Calculated properties

Crystal  Space group  System  experiment  Method  Remark  Result
CoZnO2  Cm, #8  -  -  SCAN  -  maximum spin magnetic moment on a single atom 2.525 μB
iron aluminate  Fd-3m, #227  -1% uniaxial strain along [110]  -  PBE  -  maximum spin magnetic moment on a single atom 3.478 μB; strain energy 0.644 meV per atom; uniaxial stress σ (positive in tension) -2.100 GPa
CuMnO2  P-1  -  ordered moment 3.03 μB (triclinic low-temperature crednerite (C-1 setting), for Mn, 4 K, neutron powder diffraction)  mBJ  -  maximum spin magnetic moment on a single atom 3.558 μB
cubic double perovskite Sr2MnWO6  Fm-3m, #225  -  Sr2MnWO6 (P21/c): ordered moment 4.54 μB (for Mn, 2.4 K, neutron powder diffraction)  r²SCAN  -  maximum spin magnetic moment on a single atom 4.448 μB
MnNiF4  Cmmm, #65  -  -  PBE+U  -  maximum spin magnetic moment on a single atom 4.469 μB
manganese sulfide  R-3m, #166  -  MnS (α, Fm-3m): ordered moment 5 μB (for Mn, low temperature, neutron diffraction)  MS2  -  maximum spin magnetic moment on a single atom 4.287 μB
chromium nitride  I4/mmm, #139  -  CrN (phase not stated): ordered moment 2.36 μB (for Cr, 4.2 K, low-temperature distorted phase, neutron diffraction)  WC  -  maximum spin magnetic moment on a single atom 2.049 μB
MnVAlO4  Imma, #74  -  -  r²SCAN  -  maximum spin magnetic moment on a single atom 4.460 μB
Rb7MnP4  Pmn21, #31  -  -  PBE  -  maximum spin magnetic moment on a single atom 2.130 μB
FeCo2WO6  P1, #1  -  -  r²SCAN  -  maximum spin magnetic moment on a single atom 3.960 μB
Co3Al2GeO8  Imm2, #44  -1.5% uniaxial strain along [100]  -  HSE06  -  maximum spin magnetic moment on a single atom 2.502 μB
SrGeCrNbO6  F-43m, #216  -  -  PBE  -  maximum spin magnetic moment on a single atom 2.622 μB
TlCrMo2O8  P-3m1, #164  -  -  PBE+U  -  maximum spin magnetic moment on a single atom 2.870 μB
Ca2LaFeO6  R-3, #148  -  -  PBE  -  maximum spin magnetic moment on a single atom 2.332 μB
2H-barium manganite  P63/mmc, #194  -  ordered moment 1.31 μB (for Mn, 1.7 K, neutron powder diffraction)  HSE06  -  maximum spin magnetic moment on a single atom 2.975 μB
CdNiVO4  Cmcm, #63  -  -  r²SCAN  -  maximum spin magnetic moment on a single atom 1.530 μB
Ti2RuAlO6  C2/m  at 12 GPa  -  PBE  doubtful  maximum spin magnetic moment on a single atom 0.926 μB
Sr3MnVO7  Amm2, #38  -  -  r²SCAN  -  maximum spin magnetic moment on a single atom 3.360 μB
Ti2CrCN2  P3m1, #156  on the lattice of Ti2HfCN2  -  PBE  -  maximum spin magnetic moment on a single atom 2.326 μB; Drude plasma energy ħω_p averaged over directions 3.085 eV; Drude plasma frequency for light polarized in the basal plane 3.331 eV; intraband plasma frequency ω_p (E ∥ c) 2.520 eV; direction-averaged ρλ 21.84 10⁻¹⁶ Ω m²; basal-plane resistivity scaling figure of merit (ρ_0λ) 19.57 10⁻¹⁶ Ω m²
CuCrS2  P-3m1  -  CuCrS2 (R3m): ordered moment 2.37 μB (for Cr, by neutron diffraction)  HSE06  -  maximum spin magnetic moment on a single atom 2.874 μB
GdFeO3-type bismuth manganite  -  -  BiMnO3 (monoclinic perovskite, C2): ordered moment 3.2 μB (for Mn, 20 K, neutron powder diffraction)  r²SCAN  -  maximum spin magnetic moment on a single atom 3.800 μB
monoclinic double perovskite Lu2MnNiO6  -  -  -  r²SCAN  -  maximum spin magnetic moment on a single atom 2.970 μB
HfVSe4  P2/m, #10  +0.75% biaxial strain in the (100) plane  -  PBEsol  -  maximum spin magnetic moment on a single atom 1.565 μB
CaCoHg  Pmc21, #26  -  -  PBE  -  maximum spin magnetic moment on a single atom 1.400 μB